Simulation summary

crystal  symmetry  case  method  remark  volume [A^3/atom]  experiment
In2Ga3P2Sb3  R3m  -  r2SCAN  -  27.7  -
GaAl₇P₂As₆  Pmm2, no. 25  -  PBEsol  -  22.2  -
L12 InPt₃  Pm-3m, no. 221  -1.6% uniaxial strain parallel to [110]  PBEsol  -  15.8  unstrained InPt3 (Pm-3m): volume = 15.86 Å³/atom (diffraction)
In₂AuNi₂  P3m1, no. 156  -  r2SCAN+rVV10  -  16.6  -
TiHfAsSb  P3m1, no. 156  P3m1 ordering, 12% unlike pairs  PBEsol  -  20.1  -
AuIn2AsS2  I-4m2  -  optB88-vdW  -  27.0  -
ZnRhCa₂O₆  C2/m, no. 12  at a pressure of 2.5 GPa  PET-OMat-S (machine-learned potential)  -  11.7  -
CH₄P₂Te  P2₁2₁2, no. 18  at a pressure of 0.5 GPa  BEEF-vdW  -  19.4  -
Zn₂WZr₅  I4/mmm, no. 139  -  CHGNet 0.3.0 (machine-learned potential)  -  20.0  -
AlAgMg₂Te₄  I-42m, no. 121  -  PBEsol  -  31.5  -
AgCO₃  R-3c, no. 167  biaxially strained by +2% in the (0001) plane  CHGNet 0.3.0 (machine-learned potential)  -  12.2  -
SnGeSi₇C₃  Cm, no. 8  biaxially strained by -4.5% in the (001) plane  r2SCAN  -  14.8  -
TaBaO₃  P6₃/mmc, no. 194  -  r2SCAN  -  14.2  -
Sn₂Cu₅Ag  Pmm2, no. 25  -  PBEsol  -  14.6  -
La2SmAg  I4/mmm  -  r2SCAN  not the ground state  33.2  -
ZrMn2Zn3  P4/mmm  -2% biaxial strain in the (001) plane  PBEsol  -  14.5  -
Pt₅V₃  P4/mmm, no. 123  -  vdW-DF3-opt1  -  14.2  -
BiTl₂O₅  C2/c, no. 15  -1.5% uniaxial strain parallel to [100]  r2SCAN  -  15.2  -
NbTaC₂  C2/m, no. 12  -  PET-OMAD-S (machine-learned potential)  -  12.9  -
GeSc₂Se₂Te₂  R-3m, no. 166  -  r2SCAN  -  30.0  -
SrB2F8  P-3m1  -  rev-vdW-DF2  -  13.0  SrB2F8 (Pbca): volume = 14.03 Å³/atom (296 K, diffraction)
Ni₃Pt₃Fe₂  Cm, no. 8  -  PBEsol  -  12.7  -
Zr₂CaBaO₆  Amm2, no. 38  -  SevenNet-l3i5 (machine-learned potential)  -  15.1  -
Pd₂FeTi  I4/mmm, no. 139  -  r2SCAN-L  -  14.5  -